First-principles data

A Mg dopant on a Pt site (Mg_Pt) in 1T-platinum diselenide (P-3m1, trigonal) (on 1 of 9 sublattice sites) was studied in HSE06+D3(BJ), where its near-Fermi-level density of states (DOS, window half-width ≈ 0.4 eV) equals 0.190 states/eV per atom.

Within r2SCAN+rVV10, an Ag dopant on a Ge site (Ag_Ge) (site 1 of 3) in IrGe4 (P3121, trigonal) (on 1 of 24 sublattice sites) is found to have a near-Fermi-level density of states (DOS, window half-width ≈ 0.4 eV) of 0.250 states/eV per atom.

Ir8Ru(110) (I4/mmm, tetragonal) (thickness t = 22.9 Å) was studied in DFT-r2SCAN, where its computed bandgap equals 0.00 eV.

Bi2SSe2(010) (Pnma, orthorhombic) (thickness t = 4.1 Å) was studied in DFT-r2SCAN, where its surface formation energy equals 0.22 J/m².

Rh4WMg3(100) (I4/mmm, tetragonal) (thickness t = 10.9 Å) was studied in DFT-r2SCAN, where its surface formation energy equals 1.93 J/m².

Pt3Yb (Pm-3m, cubic) was studied in DFT-r2SCAN (remark: doubtful), where its V/N equals 16.9 Å³ per atom. As measured, it has a volume of 16.55 Å³/atom (diffraction).

Sb substituting for Sn (next to 4 Ge) in Sn2Ge9Si (Cm) (1 in 4) was studied in SevenNet-l3i5 (machine-learned potential), where its ΔE_sub equals 0.32 eV.

Within DFT-HSE06, Rh2Ga2Ge (P-3m1) is found to have a near-Fermi-level density of states (DOS, window half-width ≈ 0.4 eV) of 0.381 states/eV per atom.

Cd substituting for Ca in Ca2PdAu (P4/mmm) (1 in 16) was studied in DFT (LDA), where its near-Fermi-level density of states (DOS, window half-width ≈ 0.4 eV) equals 0.431 states/eV per atom.

Within vdW-DF3-opt2, Zn6AgZr2(11-20) (P6/mmm, hexagonal) (thickness t = 7.6 Å) is found to have a work function Φ of 4.69 eV.

PtYMg5 (Cmcm, orthorhombic) was studied in HSEsol, where its near-Fermi-level density of states (DOS, window half-width ≈ 0.4 eV) equals 0.401 states/eV per atom.

A Ge dopant on a Ga site (Ge_Ga) in Ga2PdPtCa (I-4m2, tetragonal) (on 1 of 10 sublattice sites) was studied in DFT-r2SCAN, where its ΔE_sub equals 0.10 eV.

Within r2SCAN+rVV10, a sheet of NbMn2S6 (C2/m) (2 layers) is found to have a magnetic moment of 0.58 Bohr magnetons per atom.

Within rev-vdW-DF2, a neutral vacant Ga site (Va_Ga) in GaNi2GeO6 (R3, rhombohedral) (40-atom supercell, elemental reference states) (remark: doubtful: it includes the strain energy of another functional's geometry) is found to have an energy of formation of 4.59 eV.

Within r2SCAN+D3(BJ), a Sn dopant on an In site (Sn_In) (4-fold site) in ordered In1.5Al0.5Se3 (Cm, monoclinic) (on 1 of 12 sublattice sites) (remark: doubtful) is found to have a ΔE_sub of 0.71 eV.

A neutral vacant Pd site (Va_Pd) (next to 2 Au, 6 Pd and 4 Zn) in Zn2Au2Pd5 (C2/m, monoclinic) (36-atom supercell, elemental reference states) was studied in DFT-HSE06 (remark: doubtful: it includes the strain energy of another functional's geometry), where its energy of formation equals 1.05 eV.